Heusler Co2NbGa | Meep, on r²SCAN | wire-grid PER at 365 nm: 38.6 dB | transmission of the wire grid at 365 nm: 67 %
chalcopyrite-type BeSiP2 | GW (G0W0 from r²SCAN) | theoretical bandgap energy: 2.10 eV
ZnAlSbTe (No. 25) | an independent-particle absorption spectrum (r²SCAN, shifted to HSE06's gap) | theoretical blueshift of the optical absorption onset from the electronic band gap: 0.49 eV | birefringence at 589 nm: 0.031 | refractive index at 589 nm: 3.48
AgCu2SbS4 (I-42m), temperature: 300 | DFT-HSE06 | lattice thermal conductivity (LTC) along the highest-LTC direction, HSE06-BTE, 300 K: 1.82 W m⁻¹ K⁻¹ | average isotopically pure lattice thermal conductivity at 300 K (BTE, HSE06): 1.78 W m⁻¹ K⁻¹ | relative weight of the four-phonon channel in the scattering of phonons that carry heat, from HSE06-based Boltzmann transport at 300 K: 29.2 % | κ-weighted median phonon MFP (HSE06, BTE, 300 K): 50.1 nm | lattice thermal conductivity κ_a at 300 K (Boltzmann transport, HSE06 hybrid functional): 1.82 W m⁻¹ K⁻¹ | BTE-calculated LTC along the b axis at 300 K using HSE06: 1.82 W m⁻¹ K⁻¹
ScPtGa (Pnma) | DFT-r2SCAN | theoretical bandgap energy: 0.00 eV
K3V3O8 (P-3m1) | r²SCAN+U | maximum local magnetic moment: 1.48 μB | magnetization: 0.00 T | min(E_non-FM) − E_FM: -4 meV per magnetic atom
Sr2MgGe2O7 (No. 113) | r²SCAN with independent particles and HSE06's gap, at long wavelengths | static birefringence Δn (IPA): 0.040 | n(0) (IPA): 1.68
Sc4In2O9 (No. 165) | the Bethe-Salpeter equation (on r²SCAN's bands) | BSE binding energy of the lowest singlet exciton: 0.344 eV | ΔE_ST: 75.0 meV | oscillator strength of the first bright exciton along its strongest polarization direction: 4.2 per nm³ | total oscillator strength per unit volume of the lowest-energy bright exciton: 2.769 per nm³ | energy difference ΔE between the first non-dark singlet state and the lowest singlet state: 0.000 meV | energy offset ΔE of the lowest optically bright exciton from the lowest singlet state: 95 meV
In3S4 (No. 166) | optB86b-vdW | volume: 22.4 A^3/atom; vs lab value: In3S4 (Fd-3m): volume 22.02 Å³/atom (diffraction)
TiTaC2 (No. 141) | r²SCAN, intrinsic part, bands filled at 300 K | σ_SH (r2SCAN, spin ∥ spin current): 38 ħ/e S/cm | r2SCAN SHC: -256 ħ/e S/cm
ZnInCl3 (No. 1) | DFT-r2SCAN | K_0: 9 GPa
Mg2GaCr3S8 (No. 166), temperature: 300 | DFT-HSE06 (remark: without scattering by spins) | lattice thermal conductivity (LTC) along the highest-LTC direction, HSE06-BTE, 300 K: 11.41 W m⁻¹ K⁻¹ | average isotopically pure lattice thermal conductivity at 300 K (BTE, HSE06): 11.29 W m⁻¹ K⁻¹ | lattice thermal conductivity κ_a at 300 K (Boltzmann transport, HSE06 hybrid functional): 11.41 W m⁻¹ K⁻¹ | BTE-calculated LTC along the b axis at 300 K using HSE06: 11.41 W m⁻¹ K⁻¹ | κ_L,c (300 K, BTE, HSE06): 10.67 W m⁻¹ K⁻¹
SnSi2Te6 (No. 15), temperature: 600, bands: hse06, carriers: holes, doping: 19 | phonons at Γ and the response to a field (r²SCAN+rVV10) | total (electronic + ionic) dielectric constant passed to AMSET: 12.7 | effective polar phonon energy: 13 meV
TiGe4O10 (No. 2) | Meep, on r²SCAN with the gap of HSE06 | efficiency of one zone of a flat lens at a wavelength of 633 nm: 28.6 %
Cr3(PO4)2 (chromium(II) orthophosphate) (No. 14) | r²SCAN+U (remark: without scattering by spins) | lattice thermal conductivity along the a axis at 300 K from the Boltzmann transport equation with r2SCAN+U: 5.36 W m⁻¹ K⁻¹ | b-axis κ_L at 300 K from the phonon BTE with r2SCAN+U: 5.35 W m⁻¹ K⁻¹ | phonon thermal conductivity in the c direction at 300 K from the BTE with r2SCAN+U force constants: 6.52 W m⁻¹ K⁻¹ | largest principal value of the r2SCAN+U BTE lattice thermal conductivity tensor at 300 K: 7.40 W m⁻¹ K⁻¹ | average κ_L at 300 K without isotope scattering (r2SCAN+U, phonon BTE): 6.06 W m⁻¹ K⁻¹
InSn2Te3 (P-3m1) | r²SCAN+rVV10 | unscreened plasma frequency along a: 3.65 eV | plasma frequency ω_p along b: 3.65 eV | ħω_p,c: 4.21 eV | maximum directional plasma frequency ω_p,max: 4.21 eV
Y3ScO6 (No. 148) | DFT-r2SCAN | ΔH_f: -3.87 eV atom⁻¹
Sr3Fe3SbSi2O14 (No. 150), (21-31) surface | r²SCAN+U+rVV10 (remark: may be polar) | surface energy σ: 1.37 J/m²
Na3VO4 (trisodium orthovanadate) (No. 31) | DFT-HSE06 | theoretical bandgap energy: 5.75 eV
YScS2 (No. 166) | DFT-r2SCAN | theoretical bandgap energy: 0.00 eV
Cd2Ge2As3P (No. 5) | DFT-HSE06 | theoretical minimum direct band gap: 0.74 eV
Ga2Ge2O7 (No. 15) | DFT-HSE06 | electronic contribution to the dielectric constant: 3.12 | min. optical phonon freq. (Γ point): 93 1/cm | highest phonon frequency at Γ with the non-analytical term correction: 989 1/cm
Na3InO3 (No. 14), temperature: 900, bands: hse06, carriers: electrons, doping: 19 | r²SCAN's bands fitted to HSE06's (with spin-orbit coupling) | bandgap of the input band structure (HSE06 with SOC): 3.12 eV
SiSe (Pnma) | r²SCAN+D4 | frequency of the lowest-lying optical mode: 42 1/cm | highest phonon frequency at Γ with the non-analytical term correction: 350 1/cm | summed width of the hyperbolic frequency windows: 99.6 1/cm | lowest polar phonon frequency: 120 1/cm